Computed values

1. cubic yttrium(III) oxide (No. 206): PET-OMat, Reuss's bound at 300 K, on a structure that the potential relaxed and DFT didn't bulk modulus 132 GPa [measured: bulk modulus = 147 GPa (C-type cubic bixbyite, powder, high-pressure XRD)]
2. thallium gallium ditelluride (No. 140): B3LYP calculated min. direct gap 1.67 eV
3. barium manganese trioxide (No. 186): optB86b-vdW (remark: without LO-TO splitting) top zone-centre optical mode 654 1/cm [measured: highest zone-centre phonon = 660 cm⁻¹ (single crystal, 295 K, Raman)]
4. NbBr5 (P-1): rev-vdW-DF2 V/N 30.7 A^3/atom [measured: volume = 30.28 Å³/atom (215 K, diffraction)]
5. zircon-type europium vanadate: HSE06 hybrid DFT local spin moment on Eu 5.90 μ_B
6. YGa (Cmcm): rev-vdW-DF2 length of lattice vector a 4.308 Å, b 10.840 Å, c-axis lattice parameter 4.043 Å [measured: a = 4.302, b = 10.86, c = 4.073 Å (diffraction, on the paper's own axes)]
7. gahnite (zinc aluminate): DFT (PBEsol) (remark: the highest polar mode's) TO phonon frequency at Γ 643 1/cm
8. CsTi3Bi5 (P6/mmm): optB86b-vdW polycrystalline shear modulus G 17.5 GPa, aggregate Young's modulus 44.1 GPa, isotropic Poisson's ratio 0.260, stiffness matrix element C11 88.0 GPa, stiffness matrix element C12 37.2 GPa, stiffness matrix element C13 14.8 GPa
9. B2 ScPt: optB88-vdW length of lattice vector a 3.294 Å [measured: a = 3.268 Å (CsCl type)]
10. PtHg2 (P4/mmm): RPBE longitudinal wave velocity vl 2.72 km/s, speed of sound (shear) 1.29 km/s, T_Debye 146 K [measured: Debye temperature = 167 K (tetragonal, 199Hg Mössbauer recoil-free fraction)]
11. ScNi2 (Fd-3m): MS2 net magnetic moment μ 0.00 μB per atom
12. calcium magnesium disilicate diopside: r2SCAN+rVV10 polycrystalline shear modulus G 76.2 GPa, aggregate Young's modulus 189 GPa, isotropic Poisson's ratio 0.241, stiffness matrix element C11 225 GPa, stiffness matrix element C12 80.6 GPa, stiffness matrix element C13 63.6 GPa [measured: shear modulus = 67 GPa (clinopyroxene, 298 K), Young's modulus = 160.3 GPa (diopside), Poisson's ratio = 0.26 (diopside)]